Calculated properties

Pt6Ag2Zn (space group Fmmm), +1.2% biaxial strain in the (001) plane by DFT-r2SCAN => volume 15.5 Å³ per atom
C5H5NTe3 (space group P-1), +1.2% equibiaxial strain in (001) by r²SCAN+D3(BJ) => volume 15.1 Å³ per atom
InGaAl5P7 (space group R3m) by GFN1-xTB (tight binding) => volume 22.2 Å³ per atom
PdCu3Au (space group Cm) by DFT-r2SCAN => volume 13.5 Å³ per atom
PbSnCdSe3 (space group P21/m) by SevenNet-0 (machine-learned potential) => volume 31.2 Å³ per atom
Ga2F3 (space group C2/m) by DFT-HSE06 => volume 14.8 Å³ per atom
ordered In0.75Al0.25P (space group R-3m), uniaxially strained by -1.5% along [0001] by DFT-PBEsol => volume 19.1 Å³ per atom
Ba2SnTe3 (space group C2/c), pressurized to 1.5 GPa by DFT-HSE06 => volume 38.8 Å³ per atom
NbCo4Al3 (space group I4/mmm), +1% equibiaxial strain in (001) by DFT-PBEsol => volume 12.2 Å³ per atom
rock-salt TaC by PET-MAD-S 1.6 (machine-learned potential) => volume 11.1 Å³ per atom [experiment: volume = 11.04 Å³/atom (diffraction)]
CoPt2Ni9 (space group P-3m1), +0.5% equibiaxial strain in (0001) by PET-OMat-S (machine-learned potential) => volume 11.8 Å³ per atom
ScIn6GaN8 (space group P3m1) by DFT-r2SCAN => volume 15.0 Å³ per atom